First-principles data

Formula  Space group  Case  Theory  Remark  Result  experimental value
Hf$_{4}$VS$_{8}$Se$_{2}$  Cm, No. 8  nanosheet, 1-layer-thick film  r2SCAN+D3(BJ)  doubtful: the reference from which the result counts may be unsound  electron affinity 6.02 eV  -
AgAlSiTe$_{4}$  I-4, No. 82  -  DFT-PBEsol  -  C$_{33}$ 50.92 GPa; C$_{44}$ 26.40 GPa; Poisson's ratio (Voigt–Reuss–Hill average) 0.261; v$_{L}$ (polycrystal) 3.321 km/s; transverse wave speed c$_{T}$ in a polycrystalline solid 1.887 km/s; Θ$_{D}$ (elastic) 202.0 K  -
PtNi$_{2}$CuAl$_{4}$  P4mm, No. 99  $\mathrm{Cd_{Al}}$ (next to 6 Al and 8 Ni), 1 of 16 replaced  PET-MAD-S 1.6 (machine-learned potential)  -  substitution energy E$_{sub}$ 1.47 eV  -
SrYCuSTe$_{2}$  Cmcm, No. 63  -  PET-OMat-S+D3(BJ) (machine-learned potential)  -  bulk modulus 53 GPa  -
Ba$_{2}$AgSbO$_{6}$(100)  I4/m, No. 87  11.2 Å thick film  DFT-PBEsol  -  surface energy σ 1.00 J/m2  -
Pb$_{5}$S$_{2}$SeTe$_{2}$  C2/m, No. 12  -  hybrid DFT (HSE06)  -  theoretical VBM–CBM gap 0.92 eV  -
CaCuBi(10-10)  P-62m, No. 189  12.4 Å thick film  r2SCAN+D3(BJ)-ATM  -  theoretical VBM–CBM gap 0.00 eV  -
KNaPH(11-20)  P3m1, No. 156  14.9 Å thick film  DFT-PBEsol  -  theoretical lowest direct bandgap 1.097 eV  -
InGa$_{2}$AlO$_{6}$(001)  C2/c, No. 15  10.4 Å thick film  DFT (LDA)  doubtful: it includes the strain energy of another functional's geometry  surface energy σ 1.59 J/m2  -
YRh$_{4}$Ge$_{2}$  P4$_{2}$/mnm, No. 136  -  DFT (r2SCAN)  -  V/N 16.1 Å³ per atom  -
CeNbO4  I41/a  -  DFT (r2SCAN)  -  magnetic moment per atom 0.17 μB per atom  -
Mg2PdAu8  C2/m  (001) surface, 6.2 Å film  DFT-PBEsol  -  vacuum work function 4.91 eV  -
ordered Cs$_{0.5}$K$_{0.5}$C  Pnma, No. 62  -  PET-MAD-S 1.6+D3(BJ) (machine-learned potential)  -  ΔE$_{f}$ 0.09 eV per atom  -
Hf$_{2}$NbVN$_{4}$  Cm, No. 8  -  SevenNet-l3i5 (machine-learned potential)  -  G$_{VRH}$ 91.82 GPa; modulus of elasticity (Hill average) 245.2 GPa; Poisson's ratio (Voigt–Reuss–Hill average) 0.335; v$_{L}$ (polycrystal) 5.896 km/s; transverse wave speed c$_{T}$ in a polycrystalline solid 2.934 km/s; Θ$_{D}$ (elastic) 442.9 K  -
Fe$_{6}$PtPdNi$_{2}$(110)  P4mm, No. 99  7.5 Å thick film  DFT-PBEsol  -  density of states N(E) averaged over approximately E$_{F}$ ± 0.2 eV 0.972 states/eV per atom; spin polarisation near the Fermi level -52.47 %; maximum spin magnetic moment on a single atom 3.037 μ_B  -
Ra$_{2}$IrNiO$_{6}$  Fm-3m, No. 225  $\mathrm{Va_{O}}^{0}$, 30 atoms per supercell  PBE0  -  total spin magnetic moment of the cell 13 μ_B; maximum spin magnetic moment on a single atom 1.768 μ_B  -
CoNi$_{2}$(001)  Immm, No. 71  7.3 Å thick film  hybrid DFT (HSE06)  doubtful: it includes the strain energy of another functional's geometry  surface energy σ 2.03 J/m2  -
HgZnSe2  I-42d  (110) surface, 4.2 Å film  DFT (r2SCAN)  -  surface energy σ 0.24 J/m2  -
L12 Pd3Sn  Pm-3m  Re substituting for Pd, 1 in 24  DFT (LDA)  doubtful: it includes the strain energy of another functional's geometry  substitution energy E$_{sub}$ 2.89 eV  -
CdZn2S2Te  P3m1  -  DFT-PBEsol  without LO-TO splitting  highest optical phonon frequency at Γ 319 cm^-1  -
Hf$_{2}$TiSe$_{6}$  -  $\mathrm{Hf_{Ti}}^{0}$ in a sheet, 36 atoms per supercell  DFT-PBEsol  -  VBM depth below vacuum 5.57 eV  -
Y4Bi3  I-43d  neutral Y-on-Bi antisite, 28-atom cell, Y-rich  r2SCAN+SOC  doubtful: it includes the strain energy of another functional's geometry  energy of formation 1.61 eV  -
BaScAu(100)  P4/nmm, No. 129  12.0 Å thick film  BEEF-vdW  -  vacuum work function 2.78 eV  -
ordered CdS$_{0.5}$Se$_{0.5}$  Cm, No. 8  $\mathrm{Va_{Cd}}^{0}$ (site 2 of 4), 32-atom supercell, referenced to the pure elements  r2SCAN+SOC  doubtful: it includes the strain energy of another functional's geometry  energy of formation 4.25 eV  -
CaAu$_{2}$Zn$_{5}$(100)  Immm, No. 71  9.5 Å thick film  SevenNet-l3i5 (machine-learned potential)  -  surface energy σ 0.69 J/m2  -
2H-Au  -  -  DFT-PBEsol  -  V/N 17.0 Å³ per atom  volume 17.77 Å³/atom (diffraction)
CoAu$_{2}$CuSn$_{4}$  P3m1, No. 156  $\mathrm{Va_{Au}}^{0}$ (next to 1 Au, 1 Cu and 6 Sn), 32-atom supercell, referenced to the pure elements  rMS-RPBEl  doubtful: it includes the strain energy of another functional's geometry  energy of formation 0.90 eV  -
Ti$_{4}$ZnInO$_{2}$  P-6m2, No. 187  $\mathrm{Va_{Ti}}^{0}$ (site 2 of 2), 32 atoms per supercell  DFT (LDA)  -  density of states N(E) averaged over approximately E$_{F}$ ± 0.4 eV 0.636 states/eV per atom  -
Au$_{2}$Ag$_{2}$SnBi  I4mm, No. 107  $\mathrm{Va_{Bi}}^{0}$, 30-atom supercell, referenced to the pure elements  r2SCAN+SOC  doubtful: it includes the strain energy of another functional's geometry  energy of formation 0.81 eV  -
NpIr$_{2}$Si$_{2}$  P4/nmm, No. 129  $\mathrm{Zn_{Si}}$ (5-fold site), 12.5% Zn substitution  DFT-PBEsol  not the ground state  density of states N(E) averaged over approximately E$_{F}$ ± 0.4 eV 1.616 states/eV per atom; spin polarisation near the Fermi level 67.30 %; total spin magnetic moment of the cell 14.18 μ_B; maximum spin magnetic moment on a single atom 3.398 μ_B  -
HfPdSb  Pnma, No. 62  $\mathrm{Cd_{Sb}}$, 1 of 8 replaced  hybrid DFT (HSE06)  -  density of states N(E) averaged over approximately E$_{F}$ ± 0.4 eV 0.330 states/eV per atom  -
YAgZrS$_{4}$  Imma, No. 74  $\mathrm{H_{i}}^{0}$, 28-atom supercell, referenced to the pure elements  rMS-RPBEl  doubtful: it includes the strain energy of another functional's geometry  energy of formation 1.15 eV  -